Calculated properties

At the PET-MAD-S 1.6 (machine-learned potential) level, InGaNAs (space group R3m) shows a lowest optical phonon at the zone centre (negative if imaginary) of 76.29 cm⁻¹.
According to MACE-MPA-0 (machine-learned potential), GaAl3N4 (space group P6_3mc) has a formation energy of -1.23 eV/atom.
According to GGA-PBE, RuIr (space group C2/m) (remark: doubtful: it includes the strain energy of another functional's geometry) has a formation energy of -0.02 eV/atom.
At the GGA-PBE level, the (010) surface of Sc3CoC4 (space group Immm) (10.7 Å film) (remark: doubtful: it includes the strain energy of another functional's geometry) shows a surface energy of 2.26 J/m2.
As measured, In (tetragonal, I4/mmm) has a work function of 4.12 eV. According to GGA-PBEsol, the (001) surface of In (space group Im-3m) (9.3 Å film) has a work function of 3.95 eV.
According to MACE-MPA-0 (machine-learned potential), the (10-10) surface of MnFe2 (space group P-3m1) (10.2 Å film) has a surface energy of 2.75 J/m2.
According to r²SCAN, SnSi3Ge2N8 (space group Pm) has a volume of 11.9 Å³/atom.
At the GGA-PBEsol level, a (010)-oriented surface of Al4NiTi (space group Amm2) (film 3.9 angstroms in thickness) shows a work function of 4.30 eV.
According to r2SCAN+rVV10, a neutral tungsten vacancy (V_W) in MoW2NbS8 (space group P-6m2) (calculated in a cell of 36 atoms) has a density of states within about 0.4 eV of the Fermi level of 0.220 states/eV per atom.
According to GGA-PBE, indium-site zinc (Zn_In) in InScYN3 (space group Imm2) (1 in every 5 substituted) has a substitution energy of 1.03 eV.
According to revPBE+D3(BJ), a two-dimensional (2D) nanosheet of GaSe (biaxial strain ε_∥ = -0.8%) has an electron affinity of 3.39 eV.
At the GGA-PBEsol level, a (001)-oriented surface of rock-salt InN (space group Fm-3m) (film 9.3 angstroms in thickness) (remark: doubtful) shows a work function of 4.30 eV.
According to PET-OMAD-S (machine-learned potential), SnGeSi (space group C2/m) has a formation energy of 0.07 eV/atom.
At the vdW-DF-cx level, NbTiB4 (space group P-3m1) shows a density of states within about 0.4 eV of the Fermi level of 0.259 states/eV per atom.
In experiments on undoped TiZrO4 (alloy, Pbcn), the band gap is 3.65 eV (diffuse reflectance at room temperature). At the PBE0 level, a neutral oxygen vacancy (V_O) (site 3 of 4) in TiZrO4 (space group Pc) (calculated in a cell of 24 atoms) shows a theoretical widest gap near the Fermi level of 2.816 eV and a theoretical gap between filled and empty levels of 2.148 eV.
According to PBE+D3(BJ), a two-dimensional (2D) nanosheet of HfSSe (space group P3m1) (3 monolayers) has a hole mass (harmonic mean over directions) of 0.211 m_e.
At the GGA-PBE level, TiZrHfN3 (space group P3m1) shows a density of states within about 0.4 eV of the Fermi level of 0.368 states/eV per atom.
At the PET-OMat-S+D3(BJ) (machine-learned potential) level, AlAgSeTe (space group C2) shows a volume of 27.1 Å³/atom.
At the HSEsol level, a (100)-oriented surface of Ga2InAs3 (space group Imm2) (film 10.2 angstroms in thickness) shows an ionization energy of 5.31 eV.
According to DFT-LDA, a (100)-oriented surface of Rh2O3(II)-type Al2O3 (film 3.5 angstroms in thickness) has an ionization energy of 6.38 eV.
Measurements on VTbO4 (I41/amd) find a volume of 13.58 Å³/atom (diffraction). According to SevenNet-0 (machine-learned potential), zircon-type VTbO4 has a volume of 13.9 Å³/atom.
At the HSE06@PBE level, a neutral Li interstitial in SeS2 (space group C2) (24-atom cell) (remark: doubtful) shows a theoretical widest gap near the Fermi level of 0.798 eV.
At the PBE+D3(BJ) level, Ga2AlB3N3P3 (space group P-62m) shows a formation energy of -0.20 eV/atom.
Experimentally, NbSe2 (P63/mmc) has a work function of 5.9 eV. According to DFT-LDA, a two-dimensional (2D) nanosheet of NbSe2 (space group P6_3/mmc) (3 monolayers) has a work function of 5.86 eV.
Experiment gives Zr (α (hcp), P63/mmc) a mean surface energy of 1.9 J/m². At the GGA-PBE level, a (0001)-oriented surface of α-Zr (space group P6_3/mmc) (film 15.4 angstroms in thickness) shows a surface energy of 1.60 J/m2.
According to SevenNet-l3i5 (machine-learned potential), a (100)-oriented surface of MnNaP (space group P4/nmm) (film 5.6 angstroms in thickness) has a surface energy of 0.87 J/m2.
According to r2SCAN+D3(BJ), Hf12As2S19Se3 (space group P1) (far pair) has an interaction energy of the pair (negative for attraction) of -0.104 eV.
At the GGA-PBEsol level, RuSi (space group R-3m) shows a volume of 12.3 Å³/atom.
According to PW91, a (10-10)-oriented surface of CdPb2S2Se (space group P-3m1) (film 7.1 angstroms in thickness) has a theoretical band gap of 1.11 eV.
According to r2SCAN+SOC, a neutral carbon vacancy (V_C) in Al4ThC4 (space group I4/m) (27-atom cell, chemical potentials of the pure elements) (remark: doubtful: it includes the strain energy of another functional's geometry) has a formation energy of 1.81 eV.
According to revPBE+D3(BJ), a (110)-oriented surface of chalcopyrite SnMgAs2 (space group I-42d) (film 6.5 angstroms in thickness) has an electron affinity of 4.49 eV.
At the PBE+D3(BJ) level, Bi3SbS3Te3 (space group Pm) shows a formation energy of -0.32 eV/atom.